Computed values

Formula	Symmetry	Method	Result	expt.
Nb3 Rh1	#223	r2SCAN	calculated band-gap energy 0.00 eV	band gap 0 eV (a metal, no gap)
C4 Nb2 Ti1 W1	#156	r2SCAN	volume per atom 10.7 Å³/atom	-
Ba1 I6 Pb2	#187	HSE06+D3	calculated band-gap energy 2.99 eV	-
Ni1 P1 Ru1	#62	r2SCAN	enthalpy of formation -0.52 eV atom⁻¹	-